{"compound": "Y2ScAg", "space_group": "P4mm", "system": "constrained to the Y2ScZn lattice", "method": "DFT-PBEsol", "resistivity from phonons at 300 K (in the basal plane) [μΩ cm]": 57.13, "resistivity from phonons at 300 K (along c) [μΩ cm]": 124.1, "electron-phonon coupling constant λ": 0.680, "electrons' mean free path at 300 K [nm]": 1.968}
{"compound": "TaWN2", "space_group": "P31m", "method": "DFT-PBEsol", "remark": "doubtful", "resistivity from phonons at 300 K (in the basal plane) [μΩ cm]": 96.65, "resistivity from phonons at 300 K (along c) [μΩ cm]": 97.28, "electron-phonon coupling constant λ": 1.321, "electrons' mean free path at 300 K [nm]": 1.369}
{"compound": "BaCu3", "space_group": "R-3m", "method": "DFT-r2SCAN", "resistivity from phonons at 300 K (in the basal plane) [μΩ cm]": 15.52, "resistivity from phonons at 300 K (along c) [μΩ cm]": 72.08, "electron-phonon coupling constant λ": 0.299, "electrons' mean free path at 300 K [nm]": 9.308}
{"compound": "Zr2HfC2N", "space_group": "P-3m1", "method": "DFT-r2SCAN", "resistivity from phonons at 300 K (in the basal plane) [μΩ cm]": 10.20, "resistivity from phonons at 300 K (along c) [μΩ cm]": 15.91, "electron-phonon coupling constant λ": 0.309, "electrons' mean free path at 300 K [nm]": 14.43}
{"compound": "HfZrGeN", "space_group": "P-6m2", "method": "DFT-r2SCAN", "resistivity from phonons at 300 K (in the basal plane) [μΩ cm]": 18.33, "resistivity from phonons at 300 K (along c) [μΩ cm]": 51.36, "electron-phonon coupling constant λ": 0.628, "electrons' mean free path at 300 K [nm]": 5.172}
{"compound": "ScS", "space_group": "P-6m2", "method": "DFT-PBEsol", "resistivity from phonons at 300 K (in the basal plane) [μΩ cm]": 49.35, "resistivity from phonons at 300 K (along c) [μΩ cm]": 71.58, "electron-phonon coupling constant λ": 0.694, "electrons' mean free path at 300 K [nm]": 2.006, "lab value": "ScS (Fm-3m): resistivity = 20 μΩ cm (300 K); ScS (rocksalt, Fm-3m): electron–phonon coupling constant = 0.61 (ceramic, by McMillan's formula, specific heat with McMillan formula)"}
{"compound": "MgScTi2N", "space_group": "P4/mmm", "method": "DFT-r2SCAN", "resistivity from phonons at 300 K (in the basal plane) [μΩ cm]": 34.26, "resistivity from phonons at 300 K (along c) [μΩ cm]": 24.49, "electron-phonon coupling constant λ": 0.312, "electrons' mean free path at 300 K [nm]": 5.117}
{"compound": "Ba2InO4", "space_group": "I4/mmm", "method": "DFT-r2SCAN", "remark": "doubtful", "resistivity from phonons at 300 K (in the basal plane) [μΩ cm]": 63.80, "resistivity from phonons at 300 K (along c) [μΩ cm]": 215.9, "electron-phonon coupling constant λ": 0.268, "electrons' mean free path at 300 K [nm]": 3.438}
{"compound": "ZrNbAlC", "space_group": "P63mc", "method": "DFT-r2SCAN", "resistivity from phonons at 300 K (in the basal plane) [μΩ cm]": 20.87, "resistivity from phonons at 300 K (along c) [μΩ cm]": 24.00, "electron-phonon coupling constant λ": 0.273, "electrons' mean free path at 300 K [nm]": 9.856}
{"compound": "AlB2-type niobium diboride", "method": "DFT-PBEsol", "resistivity from phonons at 300 K (in the basal plane) [μΩ cm]": 8.572, "resistivity from phonons at 300 K (along c) [μΩ cm]": 8.314, "electron-phonon coupling constant λ": 0.683, "electrons' mean free path at 300 K [nm]": 7.735, "lab value": "resistivity = 32 μΩ cm (hexagonal), resistivity = 32 μΩ cm (AlB2 type, 298 K), electron–phonon coupling constant = 0.36 (polycrystal, by McMillan's formula, McMillan formula from calorimetric Tc and Debye temperature)"}
{"compound": "La3As2S", "space_group": "P-3m1", "method": "DFT-r2SCAN", "resistivity from phonons at 300 K (in the basal plane) [μΩ cm]": 24.73, "resistivity from phonons at 300 K (along c) [μΩ cm]": 25.64, "electron-phonon coupling constant λ": 0.239, "electrons' mean free path at 300 K [nm]": 10.33}
{"compound": "IrRh", "space_group": "R-3m", "method": "DFT-PBEsol", "resistivity from phonons at 300 K (in the basal plane) [μΩ cm]": 5.052, "resistivity from phonons at 300 K (along c) [μΩ cm]": 5.365, "electron-phonon coupling constant λ": 0.401, "electrons' mean free path at 300 K [nm]": 7.652}
{"compound": "B4N3As", "space_group": "P3m1", "system": "+2.4% equibiaxial strain in (0001), other strain components zero", "method": "DFT-PBEsol", "resistivity from phonons at 300 K (in the basal plane) [μΩ cm]": 53.63, "resistivity from phonons at 300 K (along c) [μΩ cm]": 186.6, "electron-phonon coupling constant λ": 0.797, "electrons' mean free path at 300 K [nm]": 3.454}
{"compound": "SrGa3Al", "space_group": "I4mm", "method": "DFT-PBEsol", "resistivity from phonons at 300 K (in the basal plane) [μΩ cm]": 14.76, "resistivity from phonons at 300 K (along c) [μΩ cm]": 46.69, "electron-phonon coupling constant λ": 0.328, "electrons' mean free path at 300 K [nm]": 12.04}
{"compound": "Zr2Sn", "space_group": "P63/mmc", "method": "DFT-PBEsol", "remark": "doubtful", "resistivity from phonons at 300 K (in the basal plane) [μΩ cm]": 62.58, "resistivity from phonons at 300 K (along c) [μΩ cm]": 23.18, "electron-phonon coupling constant λ": 0.131, "electrons' mean free path at 300 K [nm]": 10.46}
{"compound": "CaNiSn2Ge", "space_group": "I4mm", "method": "DFT-r2SCAN", "resistivity from phonons at 300 K (in the basal plane) [μΩ cm]": 24.90, "resistivity from phonons at 300 K (along c) [μΩ cm]": 26.46, "electron-phonon coupling constant λ": 0.340, "electrons' mean free path at 300 K [nm]": 9.332}
{"compound": "Sc2S", "space_group": "P-3m1", "system": "constrained to the Sc2Se lattice", "method": "DFT-r2SCAN", "resistivity from phonons at 300 K (in the basal plane) [μΩ cm]": 70.51, "resistivity from phonons at 300 K (along c) [μΩ cm]": 59.45, "electron-phonon coupling constant λ": 0.523, "electrons' mean free path at 300 K [nm]": 2.513}
{"compound": "Y4N3", "space_group": "I4/mmm", "method": "DFT-r2SCAN", "resistivity from phonons at 300 K (in the basal plane) [μΩ cm]": 32.02, "resistivity from phonons at 300 K (along c) [μΩ cm]": 38.61, "electron-phonon coupling constant λ": 0.315, "electrons' mean free path at 300 K [nm]": 7.084}
{"compound": "Ti6InGa", "space_group": "P-6m2", "method": "DFT-r2SCAN", "remark": "doubtful", "resistivity from phonons at 300 K (in the basal plane) [μΩ cm]": 99.14, "resistivity from phonons at 300 K (along c) [μΩ cm]": 38.58, "electron-phonon coupling constant λ": 0.274, "electrons' mean free path at 300 K [nm]": 4.647}
{"compound": "BaPdAg2", "space_group": "R-3m", "method": "DFT-PBEsol", "remark": "doubtful", "resistivity from phonons at 300 K (in the basal plane) [μΩ cm]": 16.97, "resistivity from phonons at 300 K (along c) [μΩ cm]": 74.63, "electron-phonon coupling constant λ": 0.457, "electrons' mean free path at 300 K [nm]": 7.462}
{"compound": "LaHf2Zn", "space_group": "P4/mmm", "method": "DFT-r2SCAN", "resistivity from phonons at 300 K (in the basal plane) [μΩ cm]": 39.88, "resistivity from phonons at 300 K (along c) [μΩ cm]": 62.21, "electron-phonon coupling constant λ": 0.511, "electrons' mean free path at 300 K [nm]": 4.174}
{"compound": "Ti2TaZrN4", "space_group": "I4/mmm", "system": "constrained to the Ti2TaNbN4 lattice", "method": "DFT-PBEsol", "resistivity from phonons at 300 K (in the basal plane) [μΩ cm]": 18.67, "resistivity from phonons at 300 K (along c) [μΩ cm]": 17.67, "electron-phonon coupling constant λ": 0.995, "electrons' mean free path at 300 K [nm]": 3.142}
{"compound": "SrSn2Ge2", "space_group": "P-3m1", "method": "DFT-r2SCAN", "resistivity from phonons at 300 K (in the basal plane) [μΩ cm]": 23.69, "resistivity from phonons at 300 K (along c) [μΩ cm]": 264.5, "electron-phonon coupling constant λ": 0.427, "electrons' mean free path at 300 K [nm]": 8.825}
{"compound": "Sr2AlO4", "space_group": "I4/mmm", "method": "DFT-r2SCAN", "remark": "doubtful", "resistivity from phonons at 300 K (in the basal plane) [μΩ cm]": 94.07, "resistivity from phonons at 300 K (along c) [μΩ cm]": 110.4, "electron-phonon coupling constant λ": 0.468, "electrons' mean free path at 300 K [nm]": 2.499}
{"compound": "In3AlN3P", "space_group": "P3m1", "method": "DFT-r2SCAN", "remark": "doubtful", "resistivity from phonons at 300 K (in the basal plane) [μΩ cm]": 53.39, "resistivity from phonons at 300 K (along c) [μΩ cm]": 94.04, "electron-phonon coupling constant λ": 0.264, "electrons' mean free path at 300 K [nm]": 16.59}
{"compound": "YNi2Cu4", "space_group": "I4/mmm", "method": "DFT-PBEsol", "remark": "doubtful", "resistivity from phonons at 300 K (in the basal plane) [μΩ cm]": 10.30}
{"compound": "BaSrCu", "space_group": "I4mm", "method": "DFT-r2SCAN", "resistivity from phonons at 300 K (in the basal plane) [μΩ cm]": 49.95, "resistivity from phonons at 300 K (along c) [μΩ cm]": 46.50, "electron-phonon coupling constant λ": 0.504, "electrons' mean free path at 300 K [nm]": 4.508}
{"compound": "W3TaGeSi7", "space_group": "P4mm", "method": "DFT-r2SCAN", "resistivity from phonons at 300 K (in the basal plane) [μΩ cm]": 16.34, "resistivity from phonons at 300 K (along c) [μΩ cm]": 35.47, "electron-phonon coupling constant λ": 0.197, "electrons' mean free path at 300 K [nm]": 17.37}
{"compound": "CaHfTiPt2", "space_group": "I-4m2", "method": "DFT-r2SCAN", "resistivity from phonons at 300 K (in the basal plane) [μΩ cm]": 27.77, "resistivity from phonons at 300 K (along c) [μΩ cm]": 19.56, "electron-phonon coupling constant λ": 0.196, "electrons' mean free path at 300 K [nm]": 12.08}
{"compound": "TaNb2N3", "space_group": "P63/mmc", "method": "DFT-r2SCAN", "resistivity from phonons at 300 K (in the basal plane) [μΩ cm]": 23.19, "resistivity from phonons at 300 K (along c) [μΩ cm]": 22.82, "electron-phonon coupling constant λ": 0.194, "electrons' mean free path at 300 K [nm]": 13.40}
{"compound": "W2MoSi", "space_group": "P42/mmc", "system": "on the lattice of V2MoSi", "method": "DFT-r2SCAN", "resistivity from phonons at 300 K (in the basal plane) [μΩ cm]": 9.155, "resistivity from phonons at 300 K (along c) [μΩ cm]": 10.19, "electron-phonon coupling constant λ": 0.378, "electrons' mean free path at 300 K [nm]": 10.09}
{"compound": "PtAu2", "space_group": "I4/mmm", "method": "DFT-r2SCAN", "resistivity from phonons at 300 K (in the basal plane) [μΩ cm]": 3.506, "resistivity from phonons at 300 K (along c) [μΩ cm]": 3.634, "electron-phonon coupling constant λ": 0.188, "electrons' mean free path at 300 K [nm]": 27.92}